Simulation summary

Formula; Symmetry; System; Method; Cell volume per atom [Å³ per atom]; observed
monoclinic BaSr2Ca3Mg6; C2/m; -; PBEsol; 33; -
monoclinic Ca6S5Se; C2/m; -1% axial strain in the [100] direction; r²SCAN; 23; -
rhombohedral ordered In0.25Ga0.75P0.5As0.5; R3m; -; r²SCAN; 23; -
hexagonal KNaTe; P-62m; -; SevenNet-l3i5 (machine-learned potential); 35; KNaTe (Pnma): volume = 33.78 Å³/atom (diffraction)
Pd2AuIn; P4/mmm; -; revTPSS; 16; -
cubic Re3Sn; Pm-3n; -; PET-OMAD-S (machine-learned potential); 16; -
tetragonal ordered GaP0.6Sb0.4; I-4m2; -; PBEsol; 23; -
Fe2P-type Pt2Ge; -; -; PET-OMat-S (machine-learned potential); 16; -
Y2CS; R3m; -1.5% biaxial strain in the (11-20) plane; PBEsol; 18; -
orthorhombic ordered Ta0.5Nb0.5N; Amm2; -; r²SCAN; 11; -
rhombohedral Al4NAsSb2; R3m; -; LDA; 22; -
rhombohedral Cd2HgCu2S5; R3m; -; MACE-MPA-0 (machine-learned potential); 23; -